Computed values

Q: What does HSE06 hybrid DFT give for Ca2HfNbN4 [P2/m]?
A: The calculated band gap is 0.0 eV.

Q: What does r²SCANh give for trigonal Cs4Sn3PbSb4 [P3m1, no. 156]?
A: The calculated band gap is 0.5 eV.

Q: What does rVV10 give for 2H-WTe2 [P63/mmc, no. 194] (under biaxial strain of +1.6% in the (0001) plane)?
A: The calculated band gap is 0.6 eV.
In experiments on WTe2 (Pmn21), the band gap is 0.07 eV (nanostructure, 1 layer, micro-focus laser ARPES at 30-40 K).

Q: What does r2SCAN meta-GGA give for LaAu2ZnAl2 [P-3m1] (on the lattice of LaAu2ZnGa2)?
A: The calculated band gap is 0.0 eV.

Task: estimate the LDA (VWN) result for orthorhombic Ta2NbAsB2 [Amm2, no. 38].
Answer: calculated band gap 0.0 eV

Q: What does r²SCANh give for hexagonal NaGeAs [P63mc, no. 186]?
A: The calculated band gap is 0.9 eV.

Task: estimate the r2SCAN meta-GGA result for tetragonal ScGaAlN3 [I4mm, no. 107] (10 GPa).
Answer: calculated band gap 1.2 eV

Task: estimate the HSE06 hybrid DFT result for monoclinic SrLaO4 [Cm, no. 8] (under biaxial strain of +1.5% in the (100) plane).
Answer: calculated band gap 0.0 eV